With LDA+SOC, we obtain for a (11-20)-oriented surface of AlGaNAs [P3m1] (film thickness 7.1 Å) an ionization potential of 5.16 eV.
With PBE, we obtain for a (100)-oriented surface of hafnium oxide (HfO2) [Pca2_1] (film thickness 10.5 Å) an ionization potential of 7.03 eV.
With LDA, we obtain for a (11-20)-oriented surface of HfSiC2 [P3m1] (film thickness 5.0 Å) an ionization potential of 3.94 eV.
With HSE06, we obtain for a two-dimensional structure of molybdenum telluride (MoTe2) an ionization potential of 5.23 eV.
Calculations on the (010) surface of Ge2SSe [Cm] (9.6 Å film) with HSEsol yield an ionization potential of 4.98 eV. Experiment gives Ge2SSe (alloy, Pnma) an ionisation energy of 5.6 eV (XPS).
Calculations on a neutral sulfur vacancy defect (Vac_S) (next to 3 In) in a sheet of indium gallium sulfide (InGaS2) (36 atoms per supercell) with r2SCAN (remark: doubtful) yield an ionization potential of 6.08 eV.
Calculations on a (0001)-oriented surface of A-La2O3 (film thickness 18.6 Å) with r2SCAN+D3(BJ)-ATM yield an ionization potential of 5.70 eV.
Calculations on a (11-20)-oriented surface of ZnMgSSe [P3m1] (film thickness 4.0 Å) with PBE0@PBE yield an ionization potential of 7.53 eV.
With r2SCAN+D4, we obtain for a (11-20)-oriented surface of gallium oxide (Ga2O3) [R-3] (film thickness 10.2 Å) (remark: doubtful: the cell isn't fully relaxed) an ionization potential of 7.99 eV.
Calculations on a two-dimensional structure of GeSb2S2Te2 [R3m] (1L) with rev-vdW-DF2 (remark: doubtful) yield an ionization potential of 6.40 eV.
With HSE06, we obtain for the (110) surface of zinc-blende GaSb [F-43m] (4.3 Å film) an ionization potential of 5.22 eV. When it is measured, the ionisation energy is 4.76 eV (single crystal, (110) face, photoelectric threshold).
With HSE06@PBE, we obtain for a (110)-oriented surface of sphalerite ZnTe (film thickness 15.0 Å) an ionization potential of 5.61 eV. In experiments on it, the ionisation energy is 5.76 eV ((110) face).
Calculations on a two-dimensional structure of BAs [P6_3/mmc] (N = 2 layers) with LDA yield an ionization potential of 5.08 eV.
Calculations on a (110)-oriented surface of GeSiO4 [I4_1md] (film thickness 6.5 Å) with LDA yield an ionization potential of 8.77 eV.
Calculations on a (110)-oriented surface of InSb-I (film thickness 11.7 Å) with WC yield an ionization potential of 4.56 eV. In experiments on it, the ionisation energy is 4.77 eV (single crystal, (110) face, 300 K, p-type, 5e14 cm-3, photoelectric emission).
Calculations on a (11-20) slab of yttrium aluminum oxide (YAlO3) (film thickness ~11 Å, plane indexed on the ordered lattice) with revTPSS yield an ionization potential of 6.46 eV.
With LDA, we obtain for a (010)-oriented surface of Ge5SSe2Te2 [Cm] (film thickness 8.0 Å) an ionization potential of 4.93 eV.
With PBE+D3(BJ), we obtain for a two-dimensional structure of MoSSe [P-3m1] (N = 3 layers) (remark: doubtful) an ionization potential of 5.32 eV.
Calculations on a sheet of Ga3Se2S [Cm] (2 layers) with PBE yield an ionization potential of 5.60 eV.
Calculations on a two-dimensional structure of ZrSSe [Cm] (1L) with rVV10 yield an ionization potential of 6.10 eV.
Calculations on a (100)-oriented surface of Pb5Se4Te [C2/m] (film thickness 12.6 Å) with PBE yield an ionization potential of 4.56 eV.
Calculations on a neutral tellurium vacancy defect (Vac_Te) (site 6 of 6) in a sheet of BiSb3Te6 (20 atoms per supercell) with PBEsol+D3(BJ) (remark: doubtful) yield an ionization potential of 4.66 eV.
Calculations on a two-dimensional structure of BiSbSeTe2 with PBE yield an ionization potential of 5.25 eV.
Calculations on a (100)-oriented surface of CuBiSeO [P4/nmm] (film thickness 3.9 Å) with PBE+D4 yield an ionization potential of 3.65 eV.
Calculations on a two-dimensional structure of As2Te3 [C2/m] (1L) with PBE+D3(BJ) yield an ionization potential of 4.69 eV.
Calculations on a two-dimensional structure of Sb4Se3S3 [P2/m] (1L) with optB88-vdW yield an ionization potential of 5.93 eV.
Calculations on the (100) surface of KNa2AsO4 [I-42m] (8.6 Å film) with r2SCAN yield an ionization potential of 6.55 eV.
Calculations on the (010) surface of AuAlS3 [Cc] (22.5 Å film) with PBEsol yield an ionization potential of 6.03 eV.
With PBE0@PBE, we obtain for a (110)-oriented surface of cubic BN (film thickness 5.1 Å) an ionization potential of 7.80 eV.
Calculations on a (100)-oriented surface of theta-Al2O3 (film thickness 5.8 Å) with HSE06@PBE yield an ionization potential of 8.34 eV.
With PBE, we obtain for a (0001)-oriented surface of alpha-quartz SiO2 (film thickness 9.1 Å) an ionization potential of 8.10 eV. Experimentally, SiO2 (amorphous) has an ionisation energy of 9.4 eV.
Calculations on the (11-20) surface of LaYO3 [P3m1] (5.7 Å film) with HSE06@PBE yield an ionization potential of 5.01 eV.